Computed values

compound & space group & system & theory & remark & volume [Å³/atom] & experiment \\
\hline
Al2PAs & P-4m2 & - & r2SCAN meta-GGA & - & 21.7 & - \\
Ga2Al3P3As2 & Cm & -1.5% biaxial strain in the (100) plane & DFT-LDA & - & 20.4 & - \\
Y$_3$TaO$_7$ & #20 & - & GGA-PBEsol & - & 13.1 & volume = 13.17 Å³/atom (diffraction) \\
Sr$_4$IBr$_7$ & #8 & - & PET-OMAD-S (machine-learned potential) & - & 37.6 & - \\
Pb$_3$Ge$_7$ & #8 & - & GGA-PBE & - & 29.0 & - \\
MgAlSe2I & P2/m & - & GGA-PBEsol & - & 27.0 & - \\
Cs$_2$Pb$_2$Cl$_3$IBr$_2$ & #25 & +2% (001) biaxial strain & GGA-PBEsol & - & 40.6 & - \\
LiAgGa$_2$Si$_2$ & #164 & pressure: 3 GPa & GGA-PBE & - & 16.8 & - \\
rhombohedral As1 Br1 Mg2 & #160 & - & r2SCAN+rVV10 & - & 28.2 & - \\
LaBi$_2$FeO$_6$ & #146 & pressure: 15 GPa & GGA-PBEsol & - & 12.9 & - \\
WMo$_3$S$_7$Te & #156 & +2% (0001) biaxial strain & MACE-MPA-0+D3(BJ) (machine-learned potential) & - & 19.0 & - \\
GaAlP$_2$ & #115 & - & PET-OMat-S (machine-learned potential) & - & 20.9 & - \\
Sc$_2$O$_2$Se & #139 & - & SevenNet-0 (machine-learned potential) & - & 15.0 & - \\
YSc2AlN4 & I4/mmm & -3.6% uniaxial strain along [001] & GGA-PBE & - & 11.6 & - \\
monoclinic Hf1 O6 Ru1 Sn2 & #12 & - & SevenNet-l3i5 (machine-learned potential) & - & 13.1 & - \\
In$_3$Ga$_2$Al$_3$P$_8$ & #8 & +1.5% (001) biaxial strain & r2SCAN meta-GGA & - & 22.7 & - \\
β-NiAs$_2$ & - & +0.8% (001) biaxial strain & r2SCAN meta-GGA & - & 16.4 & unstrained NiAs2 (Pnnm): volume = 16.29 Å³/atom (diffraction) \\
ZnNb$_2$Se$_6$ & #136 & pressure: 6 GPa & GGA-PBE & - & 22.2 & - \\
Sn4SSe7 & Pm & - & rev-vdW-DF2 & - & 26.5 & - \\
C14 Laves phase TiFe$_2$ & - & -1.5% (0001) biaxial strain & GGA-PBEsol & - & 11.8 & unstrained TiFe2 (P63/mmc): volume = 13.00 Å³/atom (diffraction) \\
SrB$_6$ & #221 & - & GGA-PBE & - & 10.6 & - \\
pyrochlore Y$_2$Hf$_2$O$_7$ & #227 & -2% (001) biaxial strain & GGA-PBEsol & - & 12.4 & - \\
ilmenite-type MgSiO$_3$ & - & -1.5% (0001) biaxial strain & GGA-PBE & - & 8.8 & unstrained MgSiO3 (R-3): volume = 8.75 Å³/atom (diffraction) \\
MgZnSeTe & #25 & +0.5% (001) biaxial strain & GGA-PBEsol & - & 27.3 & - \\
WTiS$_2$Te$_2$ & #187 & - & optB88-vdW & - & 22.7 & - \\
LiZrPt$_2$ & #225 & pressure: 2 GPa & GGA-PBEsol & - & 15.8 & - \\
ZnSiO$_3$ & #12 & - & MACE-MPA-0 (machine-learned potential) & - & 9.9 & ZnSiO3 (C2/c): volume = 11.05 Å³/atom (diffraction) \\
MgZnAsCl & #156 & - & DFT-LDA & doubtful: the cell's symmetry or starting geometry may have kept it from a lower structure & 24.2 & - \\
ThAu2Al2 & P4/nmm & -1.5% biaxial strain in the (110) plane & GGA-PBEsol & - & 19.5 & - \\
Mg$_2$TiGeO$_6$ & #146 & -2% (0001) biaxial strain & PET-OMAD-S (machine-learned potential) & - & 9.7 & - \\
tetragonal Al1 As3 In1 Y1 & #107 & - & GGA-PBEsol & - & 21.8 & - \\
BaLaFe$_2$O$_6$ & #225 & spins antiparallel between neighbouring (111) planes & RPBE & - & 12.6 & - \\